Computed values

r2SCAN meta-GGA predicts that C3OV8 (P2) has a formation energy of -0.8 eV/atom. HSE06 hybrid DFT predicts that In3TaO7 (indium tantalum oxide) (C222_1) has a formation energy of -2.0 eV/atom. r2SCAN meta-GGA predicts that Ag7Au11In2 intermetallic (Pmm2) has a formation energy of -0.1 eV/atom. r2SCAN+U predicts that CdFe16Ge7O32 (P-43m) has a formation energy of -1.7 eV/atom. r2SCAN+rVV10 predicts that ScHf3P2S4 (R-3m) has a formation energy of -1.7 eV/atom. r2SCAN meta-GGA predicts that Sc6Ni15Si7 (scandium nickel silicide) (R-3m) has a formation energy of -0.7 eV/atom. OFR2 gives IrPt6CuSi4 (P-43m) a formation energy of -0.6 eV/atom. r2SCAN meta-GGA predicts that PtAg3 intermetallic (Pm-3m) has a formation energy of 0.0 eV/atom. r2SCAN meta-GGA predicts that YRh2 intermetallic (P6_3/mmc) has a formation energy of -0.7 eV/atom. When YRh2 (Fd-3m) is measured, the formation enthalpy is -196.2 kJ/mol (powder, direct synthesis calorimetry at 1473 K). r2SCAN meta-GGA gives HfZnGa5P7 (hafnium zinc gallium phosphide) (C222) a formation energy of -0.5 eV/atom. r2SCAN meta-GGA gives C14 Laves phase ScTc2 a formation energy of -0.3 eV/atom. r2SCAN meta-GGA gives SrLa2Ga2O7 (strontium lanthanum gallium oxide) (Ama2) a formation energy of -3.0 eV/atom. r2SCANh predicts that Al18AsN17 (Fmm2) has a formation energy of -1.5 eV/atom. HSEsol gives YNbN2 (yttrium niobium nitride) (P6_3/mmc) a formation energy of -1.7 eV/atom. r2SCAN meta-GGA predicts that HfSbSeSi4TiZr (Cmcm) has a formation energy of -0.7 eV/atom. HSE06 hybrid DFT predicts that CuGeO4Zn (C222_1) has a formation energy of -1.4 eV/atom.